## CuO [F-43m], P = 1 GPa
GGA-PBE results
V/N: 12 Å³/atom
lab value: CuO (C2/c) at ambient pressure: volume = 10.11 Å³/atom (diffraction)

## TiRuNiIr [P4mm], on the lattice of TiRuNiAl
GGA-PBEsol results
near-Fermi-level density of states (DOS, window half-width ≈ 0.2 eV): 0.852 states/eV per atom
mean Fermi speed: 2.622 10⁵ m/s

## HfPtS<sub>4</sub> [P2/m]
PBE+D3(BJ) results
crystallographic density D<sub>x</sub>: 7.034 g/cm3
mean nearest-neighbour distance: 2.441 Å
a: 5.635 Å
unit-cell parameter b: 3.590 Å
cell parameter along the c axis: 5.862 Å
β (conventional cell): 92.30 deg

## Ga<sub>3</sub>AlAs<sub>4</sub> [P1], Cm ordering, 42% unlike pairs
GFN1-xTB (tight binding) results
ΔE vs. Pm order: -0.107 meV atom⁻¹

## CdZnSSe [P3m1], on the lattice of HgZnSSe
GGA-PBEsol results
remark: without LO-TO splitting
ω<sub>max</sub>(Γ): 271 cm^-1

## Al<sub>2</sub>CS [R-3m]
PET-MAD-S 1.6 (machine-learned potential) results
min. optical phonon freq. at Γ (imag. as negative): 106.9 cm^-1

## CdHgTe<sub>2</sub> [P4/mmm]
DFT-LDA results
near-Fermi-level density of states (DOS, window half-width ≈ 0.2 eV): 0.463 states/eV per atom
mean Fermi speed: 7.179 10⁵ m/s

## monoclinic ZrO<sub>2</sub>, +0.8% isotropic strain within the (010) plane
rev-vdW-DF2 results
remark: doubtful
m<sub>h</sub>* (harmonic average over directions): 2.507 m_e

## ScAlN<sub>2</sub> [P4/mmm], +0.8% isotropic strain within the (110) plane
DFT-LDA results
m<sub>h</sub>* (harmonic average over directions): 0.251 m_e
energy difference ΔE with respect to the unstrained lattice: 1.848 meV atom⁻¹
average in-plane stress (tensile positive): 3.759 GPa

## TiZr<sub>2</sub>NbSi<sub>4</sub> [Pmmm], -2.4% isotropic strain within the (001) plane
GGA-PBEsol results
a: 3.630 Å
unit-cell parameter b: 4.460 Å
cell parameter along the c axis: 7.784 Å
crystallographic density D<sub>x</sub>: 5.740 g/cm3
mean nearest-neighbour distance: 2.627 Å
distance from silicon to the closest atom in its first coordination shell: 2.578 Å

## InGa<sub>3</sub>AlSb<sub>5</sub> [R3m], -1% isotropic strain within the (0001) plane
GGA-PBE results
calculated band gap: 0.0 eV

## Fe<sub>2</sub>AuGe<sub>2</sub> [Pmma]
GGA-PBE results
heat of formation: 0.0 eV per atom

## AlBN<sub>2</sub> [C2/m], P = 3 GPa
DFT-LDA results
V/N: 9 Å³/atom

## Ba<sub>2</sub>ZrTiO<sub>6</sub> [Amm2], +2% isotropic strain within the (100) plane
PET-MAD-S 1.6+D3(BJ) (machine-learned potential) results
min. optical phonon freq. at Γ (imag. as negative): 87.12 cm^-1

## Y<sub>2</sub>ScAlN<sub>4</sub> [R-3m], +1.5% isotropic strain within the (10-10) plane
HSE results
calculated minimum direct band gap: 2.376 eV

## Li3Ni2VO6 [C2/m]
r²SCAN results
magnetic moment: 0.3 Bohr magnetons per atom